We ran PBE on the (0001) surface of Sr3CrN3 (space group P63/m) (13.1 Å film) (remark: doubtful) and found that its vacuum work function is 2.5 eV. When the (100) facet of Cs$_{4}$PF (space group Pmn2$_{1}$) (d$_{slab}$ = 11.4 Å) is calculated with WC (remark: doubtful), the vacuum work function is 0.8 eV. When the (010) facet of Si$_{3}$CSn$_{2}$ (space group Imm2) (d$_{slab}$ = 11.8 Å) is calculated with PBE, the vacuum work function is 4.3 eV. When the (010) facet of AlSc$_{2}$YN$_{4}$ (space group Cm) (d$_{slab}$ = 4.7 Å) is calculated with PBEsol, the vacuum work function is 3.6 eV. As measured, the (001) surface of Cu (Fm-3m) has a work function of 4.6 eV (single crystal, (001) face). We ran PBE+D3(BJ) on the (001) facet of Cu (space group Fm$\bar{3}$m) (d$_{slab}$ = 10.9 Å) and found that its vacuum work function is 4.6 eV. When the (10$\bar{1}$1) facet of GeSb$_{2}$Te$_{4}$ (space group R$\bar{3}$m) (d$_{slab}$ = 3.8 Å) is calculated with r2SCAN, the vacuum work function is 5.0 eV. When a neutral S-on-Se antisite in a sheet of ZrSnS2Se2 (36-atom cell) is calculated with PBEsol, the vacuum work function is 6.3 eV. When a film, in (10$\bar{1}$0) orientation, of Li$_{2}$Ca (~11 Å thick, outermost Ca replaced by Ba) is calculated with PBEsol, the vacuum work function is 2.3 eV. We ran PBEsol on the (100) facet of NbGeSb (space group P4/nmm) (d$_{slab}$ = 7.4 Å) and found that its vacuum work function is 4.4 eV. Measurements on Rh (Fm-3m) find a work function of 4.81 eV (apparent Richardson value, uncorrected for temperature dependence, thermionic emission). We ran PBEsol on the (0001) facet of hcp Rh (space group P6$_{3}$/mmc) (d$_{slab}$ = 4.3 Å) and found that its vacuum work function is 5.3 eV. We ran PBEsol on the (11-20) surface of YAl2Ge2 (space group P-3m1) (4.2 Å film) and found that its vacuum work function is 4.0 eV. We ran PBE+D3(BJ) on a two-dimensional crystal of alpha-TiBr$_{3}$ (1 ML) and found that its vacuum work function is 5.0 eV. We ran PBEsol on the (001) facet of CrB-type NiB (d$_{slab}$ = 10.4 Å) and found that its vacuum work function is 5.3 eV. Experiment gives TiSi2 (Fddd) a work function of 4.53 eV (photoemission in ultrahigh vacuum). When the (100) facet of C54 TiSi$_{2}$ (d$_{slab}$ = 5.9 Å) is calculated with PBE, the vacuum work function is 3.8 eV. When a two-dimensional crystal of WNbS$_{4}$ (space group Cm) (2 monolayers) is calculated with rSCAN, the vacuum work function is 6.2 eV. When a two-dimensional crystal of HfSbCl (space group P3m1) (2 monolayers) is calculated with LDA (remark: doubtful), the vacuum work function is 4.2 eV. We ran PBEsol on the (100) facet of tetragonal SnP (d$_{slab}$ = 11.5 Å) and found that its vacuum work function is 4.7 eV. We ran PBE on a (11-20) film of VSe (about 7 Å thick, with S for the outermost Se) and found that its vacuum work function is 4.4 eV. We ran SCAN on the (100) surface of marcasite-type FeSe2 (space group Pnnm) (16.5 Å film) and found that its vacuum work function is 4.6 eV. As measured, VSe2 (P-3m1) has a work function of 5 eV (film, 1 layer, 300 K, synchrotron photoemission). When a sheet of VSe2 (space group P-3m1) (2 layers) is calculated with PBE+D3(BJ) (remark: not the ground state), the vacuum work function is 5.0 eV. In the lab, Ag (Fm-3m) shows a work function of 4.5 eV (value at 0 K). When the (0001) facet of hcp Ag (space group P6$_{3}$/mmc) (d$_{slab}$ = 12.1 Å) is calculated with PBE+SOC, the vacuum work function is 4.3 eV. We ran PBE on the (010) surface of TaW (space group Cmmm) (9.2 Å film) and found that its vacuum work function is 4.8 eV. Measurements on LaTe3 (Cmcm) find a work function of 4.7 eV (film, 20 nm, (010) face, Kelvin probe force microscopy immediately after exfoliation). When a two-dimensional crystal of LaTe$_{3}$ (space group Cmcm) (1 ML) is calculated with vdW-DF-C09, the vacuum work function is 5.3 eV. We ran PBEsol on the (100) facet of Ni$_{2}$GeSi (space group Pmn2$_{1}$) (d$_{slab}$ = 6.7 Å) and found that its vacuum work function is 4.7 eV.